Crystal & Symmetry & System & Method & Remark & Result & observed \\
\hline
LuAuOS & Cmme & - & MACE-MPA-0+D3(BJ) (machine-learned potential) & - & bulk modulus K 96 GPa & - \\
ZnCd2SSe2 & P3m1 & - & MACE-MPA-0 (machine-learned potential) & - & average volume per atom 27 Å3/atom & - \\
AlCu2Ba & C2/m & - & hybrid DFT (HSE06) & - & average volume per atom 23 Å3/atom & - \\
Mo3S3Se2Te & P3m1 & - & PET-MAD-S 1.6 (machine-learned potential) & doubtful: it includes the strain energy of another functional's geometry & E_form -0.5 eV per atom & - \\
Pt3Te4Se2 & R3 & - & HSE06+D3(BJ) & - & average DOS within approximately ±0.4 eV of the Fermi level 0.276 states/eV per atom; E_mix (ref. PtSe2 and PtTe2, both P-3m1) 15.34 meV atom⁻¹ & - \\
GaB & R3m & - & DFT (LDA) & - & average DOS within approximately ±0.2 eV of the Fermi level 0.204 states/eV per atom; mean magnitude of the group velocity on the Fermi surface 12.57 10⁵ m/s & - \\
AlGa2B2P5 & Cm & - & MACE-MPA-0 (machine-learned potential) & without LO-TO splitting & highest phonon wavenumber at q = 0 (without LO–TO splitting) 506 cm⁻¹ & - \\
Al3NPAs & P3m1 & - & hybrid DFT (HSE06) & - & calculated VBM–CBM gap 0.2 eV & - \\
C54-TiSi2 & - & +1.2% uniaxial strain along [100] & MACE-MPA-0 (machine-learned potential) & - & average volume per atom 14 Å3/atom & unstrained TiSi2 (Fddd): volume = 14.14 Å³/atom (diffraction) \\
V2MgO6 & C2/m & -3.6% uniaxial strain along [100] & hybrid DFT (HSE06) & doubtful: a label or description may not fit the structure that was computed & calculated VBM–CBM gap 4.3 eV & - \\
SrMg2InSn & I4mm & +5.4% shear strain between [110] and [001] & MS1 & - & calculated VBM–CBM gap 0.0 eV & - \\
AlTiIrNb & F-43m & - & DFT-PBEsol & not the ground state; without LO-TO splitting & highest phonon wavenumber at q = 0 (without LO–TO splitting) 311 cm⁻¹ & - \\